The (010) surface of Rh2CuZn3 (space group Cmmm) was studied in r2SCAN, where its molecular CH4 adsorption energy (DFT, r2SCAN) equals -0.08 eV.

Within r²SCAN+rVV10, NbIrTe4 (space group P2/m) is found to have a volume per atom of 27.2 Å^3/atom.

AlFe2Y (space group P6_3/mmc, no. 194) was studied in r2SCAN, where its max. atomic moment equals 2.53 μ_B, its magnetization equals 0.00 T, its unsigned degree of spin polarisation at E_F equals 0.00 % and its min(E_non-FM) − E_FM equals -25 meV per magnetic atom.

Within r2SCAN, Fe15Mn2Sm2 (space group R-3m, no. 166) is found to have a ΔE_f of 0.06 eV/atom.

Within r²SCAN+rVV10, the (114) surface of Ag2CuPTe4 (space group I-4) is found to have a surface energy per unit area of 0.41 J/m².

Within r2SCAN, Pt3Rh (space group I4/mmm, no. 139) is found to have a net magnetization of 0.53 μB per atom.

B19 IrMo was studied in LDA, where its G equals 200 GPa and its E equals 506 GPa.

Within the study of adsorption in HSE06 (starting from r²SCAN's structures), the (001) surface of LaAg2Bi2 (space group P4/nmm) is found to have a hydrogen adsorption energy calculated with the HSE06 hybrid functional of -0.11 eV, a sulfur adsorption energy calculated with the HSE06 hybrid functional of -0.43 eV and a difference in adsorption energies (H minus S) at the HSE06 level of 0.32 eV.

ZnNiZr4 (space group I422, no. 97) was studied in r2SCAN, where its H adsorption energy (r2SCAN) equals -0.96 eV, its O adsorption energy (r2SCAN) equals -3.26 eV and its E_ads(H) − E_ads(O) (r2SCAN) equals 2.29 eV.

A neutral missing Al atom (VAl) in Heusler AlMnPd2 (space group Fm-3m, no. 225) (Al-rich conditions) was studied in r2SCAN, where its defect formation enthalpy ΔH_f equals 2.67 eV.

In experiments on Zn2(BO3)(OH) (P21), the formation enthalpy is -3030 kJ/mol for Zn4B2H2O8 (powder, solution calorimetry in hydrochloric acid). Within r²SCAN+rVV10, Zn2(BO3)(OH) (space group P21) is found to have a ΔE_f of -1.85 eV/atom.

Bi3Sn3La10 (space group P-62m, no. 189) was studied in r²SCAN+rVV10, where its net magnetization equals 0.40 μB per atom.